Calculated properties

At the r²SCAN level, NaLuP2O6 in R3 shows a formation energy of -2.4 eV per atom.
According to MACE-MPA-0 (machine-learned potential), Ta₂BeCo₃ in R-3m (in the Ta₂BeNb₃ lattice) has a lowest optical phonon at the zone centre (negative if imaginary) of -29.30 cm⁻¹.
At the GGA-PBEsol level, BeMg₃SeTeS₂ in Cm (+0.8% [010] uniaxial strain) shows a lowest optical phonon at the zone centre (negative if imaginary) of 58.11 cm⁻¹, a mean electronic relative permittivity of 5.107 and a long-wavelength refractive index (mean over directions) of 2.260.
According to HSE, NiWO4 in P2/c (remark: not the ground state; without LO-TO splitting) has a highest zone-center phonon frequency of 915 cm⁻¹. Experiment gives it a highest zone-centre phonon of 890 cm⁻¹ (wolframite, monoclinic P2/c, powder, Raman spectroscopy).
At the PBE0 level, TiVSn₂O₈ in Immm (remark: doubtful: the cell and its end members may not have kept one structure) shows an energy of mixing from VSnO4 and TiSnO4 in the Cmmm structure of 5.889 meV/atom.
According to HSE, CoNiAg₄ in P4/mmm has a calculated band gap of 0.0 eV.
At the HSEsol level, Cd₅Be₃Se₄Te₄ in R3m shows a calculated band gap of 1.0 eV.
At the GGA-PBEsol level, Tl₂ZrCl₄IBr in Cm shows a calculated smallest direct gap of 2.583 eV.
According to HSE, La₂Pd₂GeAs in P-6m2 (external pressure of 2 GPa) has a density of states within about 0.2 eV of the Fermi level of 0.463 states/eV per atom.
At the MACE-MPA-0 (machine-learned potential) level, ordered Mg₀.₇₅Cd₀.₂₅ in Pm-3m shows a formation energy of -0.1 eV per atom. Experimentally, Mg3Cd (D019, P63/mmc) has a formation enthalpy of -22 kJ/mol.
According to GFN1-xTB (tight binding), ordered WS₁.₂₅Se₀.₇₅ in P3m1 (external pressure of 1 GPa) (remark: without LO-TO splitting) has a highest zone-center phonon frequency of 448 cm⁻¹.
According to r²SCAN, HfPt₂Ag in P4/mmm has a formation energy of -0.8 eV per atom.
According to Stillinger-Weber (force field), Hg₄STeSe₂ in Cm has a volume of 29 Å³ per atom.
At the mBJ level, tetragonal SiS2 in I-42d (-0.8% biaxial strain in the (001) plane) shows a calculated band gap of 4.1 eV.
According to HSE, ordered Mg₀.₅Hg₀.₅S in R-3m has a volume of 24 Å³ per atom.
At the r²SCAN level, K₃AuSeS in R3c shows a density of 3.541 g/cm³, a mean distance to the nearest neighbour of 2.797 Å, a lattice constant a of 8.772 Å, a lattice constant c of 17.96 Å, a mean distance from Se to its nearest neighbour of 2.431 Å and a mean distance from S to its nearest neighbour of 2.318 Å.
At the GGA-PBEsol level, TiNbSiC in P-3m1 shows a volume of 13 Å³ per atom.
According to MACE-MPA-0+D3(BJ) (machine-learned potential), BaCaSn₃O₈ in Cm (remark: without LO-TO splitting) has a highest zone-center phonon frequency of 603 cm⁻¹.
According to r²SCAN, delta-AuSn in P6₃/mmc (biaxially strained by -2.4% in the (0001) plane) has a density of states within about 0.2 eV of the Fermi level of 0.329 states/eV per atom, a mean Fermi velocity of 11.71 10⁵ m/s and a mean in-plane stress, positive in tension of -3.842 GPa.
According to HSE, CuNb₂Sb₃ in P-4m2 (+0.75% [001] uniaxial strain) has a calculated band gap of 0.0 eV.
According to r2SCAN+SOC, Cu₃Ir₄Ge₂ in P-3m1 has a volume of 13 Å³ per atom.
At the revPBE0 level, SrCaBi₂O₆ in R3 (biaxially strained by -0.75% in the (10-10) plane) shows a volume of 15 Å³ per atom.
According to DD-r2SCANH, Cs3Rb3Zn2HgTe3 in Imm2 has a calculated band gap of 2.9 eV.
At the HSE level, KSeO₂F (potassium fluoroselenite) in P2₁/m (-0.8% [100] uniaxial strain) shows a calculated smallest direct gap of 5.209 eV, an energy relative to the unstrained cell of 0.133 meV/atom and a uniaxial stress, positive in tension of -0.290 GPa.